Calculations on half-Heusler ScPdSb in F-43m with PET-OMat-S (machine-learned potential) yield a bulk modulus B of 102 GPa.

With DFT-PBEsol, we obtain for GaNi3 in Pm-3m a bulk modulus B of 210 GPa.

Calculations on cubic PbGe in F-43m (lattice parameters set to SnGe values) with DFT-PBEsol yield a bulk modulus B of 66 GPa.

Measurements on BAs (F-43m) find a bulk modulus of 148 GPa (zinc blende). With DFT (LDA), we obtain for cubic BAs in F-43m a bulk modulus B of 148 GPa.

Calculations on orthorhombic Al₂CdO₄ in Imma with SevenNet-l3i5 (machine-learned potential) yield a bulk modulus B of 187 GPa.

Calculations on trigonal AlB₂As₃ in P3m1 with DFT-r2SCAN yield a bulk modulus B of 105 GPa.

Calculations on cubic AuLi₃ in Fm-3m with revPBE yield a bulk modulus B of 36 GPa.

Calculations on trigonal Hg₆Cd₂S₅Se₃ in P3m1 with Stillinger-Weber (force field) yield a bulk modulus B of 61 GPa.

With MACE-MPA-0 (machine-learned potential), we obtain for monoclinic Y₂Tl₂S₃O in Pm a bulk modulus B of 31 GPa.

With PBE+D3, we obtain for rhombohedral Mg₂PI in R3m a bulk modulus B of 27 GPa.

With SevenNet-0 (machine-learned potential), we obtain for monoclinic CoFe₂MnB₂ in Cm a bulk modulus B of 189 GPa.

With CHGNet 0.3.0 (machine-learned potential), we obtain for L12 In₃Y a bulk modulus B of 48 GPa.

With DFT-PBEsol, we obtain for Ga3PAsSb in Imm2 a bulk modulus B of 67 GPa.

Experiment gives AlScO3 (Pnma) a bulk modulus of 218 GPa (isothermal equation of state from diffraction to 5.2 GPa). Calculations on hexagonal AlScO₃ in P6₃/mmc with MACE-MPA-0+D3(BJ) (machine-learned potential) yield a bulk modulus B of 199 GPa.

Measurements on AlSb (sphalerite, F-43m) find a bulk modulus of 59.3 GPa (300 K, from elastic constants, ultrasonic wave propagation). Calculations on wurtzite AlSb in P6₃mc with MACE-MPA-0+D3(BJ) (machine-learned potential) yield a bulk modulus B of 59 GPa.

With DFT-PBEsol, we obtain for orthorhombic AlSc₂N₃ in Imm2 a bulk modulus B of 162 GPa.

With MACE-MPA-0 (machine-learned potential), we obtain for tetragonal PbSnSi₆ in P-42m a bulk modulus B of 65 GPa.

With PET-OMAD-S+D3(BJ) (machine-learned potential), we obtain for tetragonal SnRb₂GeBr₆ in P4/mmm a bulk modulus B of 25 GPa.

With SevenNet-0 (machine-learned potential), we obtain for rhombohedral Sn₂SeTe in R-3m a bulk modulus B of 37 GPa.

Calculations on hexagonal CuAgAl₂ in P-6m2 with DFT-PBEsol yield a bulk modulus B of 111 GPa.

With GFN1-xTB (tight binding), we obtain for tetragonal Al₃PAs₂ in I-4m2 a bulk modulus B of 68 GPa.

Calculations on triclinic Nb₄AgLuO₁₂ in P-1 with PET-MAD-S 1.6 (machine-learned potential) yield a bulk modulus B of 58 GPa.

With DFT-PBEsol, we obtain for trigonal NiSb₂O₆ in P-31m (lattice parameters set to NiAs₂O₆ values) a bulk modulus B of 310 GPa.

Experiment gives Mo (Im-3m) a bulk modulus of 272.5 GPa (300 K). With DFT-PBE, we obtain for bcc Mo a bulk modulus B of 267 GPa.

With DFT-r2SCAN, we obtain for tetragonal GaBAs₂ in P-4m2 (lattice parameters set to AlBAs₂ values) a bulk modulus B of 96 GPa.

In the lab, LaTe (Fm-3m) shows a bulk modulus of 60.6 GPa. Calculations on cubic LaTe in Pm-3m with PET-MAD-S 1.6 (machine-learned potential) yield a bulk modulus B of 53 GPa.

With DFT (LDA), we obtain for rhombohedral TaLi₂SbO₆ in R3 a bulk modulus B of 150 GPa.

With PET-OMat-S (machine-learned potential), we obtain for trigonal Mg₂HgTe₃ in P3m1 a bulk modulus B of 34 GPa.

With DFT-PBE, we obtain for Zn2SSe in P-4m2 a bulk modulus B of 64 GPa.

In experiments on AlLaO3 (R-3c), the bulk modulus is 195.8 GPa (average of Carpenter et al.'s measured elastic constants). Calculations on cubic AlLaO₃ with MACE-MPA-0 (machine-learned potential) yield a bulk modulus B of 200 GPa.

With PET-OMat-S (machine-learned potential), we obtain for rhombohedral SnFe₂PbO₆ in R3 a bulk modulus B of 128 GPa.

With PET-OMat-S+D3(BJ) (machine-learned potential), we obtain for tetragonal InScN₂ in P4/mmm a bulk modulus B of 185 GPa.